HfZrGe2Se8 [C222], at 2 GPa
functional: GGA-PBEsol
a-axis length: 7.324 angstrom
b lattice parameter: 10.54 angstrom
lattice constant c: 7.384 angstrom
ρ_calc: 6.099 g/cm³
average nearest-neighbor distance: 2.595 angstrom
shortest Zr–neighbor distance in the first coordination shell: 2.612 angstrom

CaCdCo4O8 [F-43m], at 20 GPa
functional: GGA-PBE
a-axis length: 8.199 angstrom
ρ_calc: 6.220 g/cm³
average nearest-neighbor distance: 1.917 angstrom
shortest Cd–neighbor distance in the first coordination shell: 2.068 angstrom
largest Cd–ligand distance in the first coordination shell: 2.068 angstrom
volume change: -8.829 %

RuCoZnSi [#216], P = 6 GPa
functional: GGA-PBE
a-axis length: 5.819 angstrom
ρ_calc: 8.544 g/cm³
average nearest-neighbor distance: 2.520 angstrom
mean bond length between the Ru site and its 8 nearest neighbours: 2.520 angstrom

EuGeN2 [#156], -1.2% [1-100] uniaxial strain
functional: GGA-PBEsol
a-axis length: 3.444 angstrom
lattice constant c: 5.913 angstrom
ρ_calc: 6.851 g/cm³
average nearest-neighbor distance: 1.980 angstrom
shortest N–neighbor distance in the first coordination shell: 1.808 angstrom
largest N–ligand distance in the first coordination shell: 2.084 angstrom

CrSi3P3 [#4]
functional: GGA-PBE
a-axis length: 6.152 angstrom
b lattice parameter: 5.928 angstrom
lattice constant c: 13.28 angstrom
angle between the a and c axes of the conventional cell: 90.00 degrees

Zr3TaAl2C2 [P3m1], +0.75% uniaxial strain along [0001]
functional: r²SCAN
a-axis length: 3.245 angstrom
lattice constant c: 14.51 angstrom
ρ_calc: 6.684 g/cm³
average nearest-neighbor distance: 2.436 angstrom
shortest C–neighbor distance in the first coordination shell: 2.205 angstrom
largest C–ligand distance in the first coordination shell: 2.303 angstrom

ZrWS4 [#187]
functional: PBE+D3(BJ)
a-axis length: 3.329 angstrom
lattice constant c: 12.06 angstrom
ρ_calc: 5.786 g/cm³
average nearest-neighbor distance: 2.484 angstrom
shortest S–neighbor distance in the first coordination shell: 2.447 angstrom
largest S–ligand distance in the first coordination shell: 2.521 angstrom

zeta phase FeZn13, biaxially strained by -2% in the (001) plane
functional: GGA-PBE
a-axis length: 10.51 angstrom
b lattice parameter: 7.465 angstrom
lattice constant c: 5.197 angstrom
ρ_calc: 7.510 g/cm³
average nearest-neighbor distance: 2.571 angstrom
shortest Zn–neighbor distance in the first coordination shell: 2.557 angstrom
measured: FeZn13 (C2/m): a = 13.424, b = 7.608, c = 5.061 Å (on the paper's own axes); unstrained FeZn13 (monoclinic, C2/m): density 7.18 g/cm³

K3GdAs2S8 [C2/c]
functional: PBE+U
a-axis length: 10.54 angstrom
b lattice parameter: 19.42 angstrom
lattice constant c: 9.102 angstrom
angle between the a and c axes of the conventional cell: 117.9 degrees

BaPbZr2O6 [#8]
functional: GGA-PBEsol
a-axis length: 5.947 angstrom
b lattice parameter: 5.881 angstrom
lattice constant c: 8.328 angstrom
ρ_calc: 7.102 g/cm³
average nearest-neighbor distance: 2.153 angstrom
angle between the a and c axes of the conventional cell: 90.18 degrees

α-GeTe, biaxially strained by +1% in the (0001) plane
functional: GGA-PBEsol
a-axis length: 4.197 angstrom
lattice constant c: 10.33 angstrom
ρ_calc: 6.328 g/cm³
average nearest-neighbor distance: 2.846 angstrom
shortest Te–neighbor distance in the first coordination shell: 2.846 angstrom
largest Te–ligand distance in the first coordination shell: 3.111 angstrom
measured: unstrained GeTe (rhombohedral, R3m): a = 4.156, c = 10.663 Å (hexagonal axes); unstrained GeTe (rhombohedral, low-temperature, R3m): density 6.2 g/cm³ (experimental density)

Fe5CuSe6 [#148], biaxially strained by +0.5% in the (0001) plane
functional: GGA-PBE
a-axis length: 6.634 angstrom
lattice constant c: 15.31 angstrom
ρ_calc: 6.968 g/cm³
average nearest-neighbor distance: 2.469 angstrom
shortest Fe–neighbor distance in the first coordination shell: 2.411 angstrom
largest Fe–ligand distance in the first coordination shell: 2.634 angstrom

YNdO3 [P3m1]
functional: GGA-PBE
a-axis length: 3.738 angstrom
lattice constant c: 6.013 angstrom
ρ_calc: 6.415 g/cm³
average nearest-neighbor distance: 2.323 angstrom
shortest Y–neighbor distance in the first coordination shell: 2.222 angstrom
largest Y–ligand distance in the first coordination shell: 2.287 angstrom

Mn3CrSiO7 [#173]
functional: PBE+U
a-axis length: 8.054 angstrom
lattice constant c: 4.974 angstrom

MnPd [#221]
functional: LDA
a-axis length: 3.002 angstrom
ρ_calc: 9.901 g/cm³
average nearest-neighbor distance: 2.600 angstrom
measured: a = 3.16 Å (β, CsCl type, approximate)

TaWC2 [#166]
functional: GGA-PBE
a-axis length: 3.135 angstrom
lattice constant c: 15.31 angstrom
ρ_calc: 14.87 g/cm³
average nearest-neighbor distance: 2.209 angstrom
shortest Ta–neighbor distance in the first coordination shell: 2.225 angstrom
largest Ta–ligand distance in the first coordination shell: 2.225 angstrom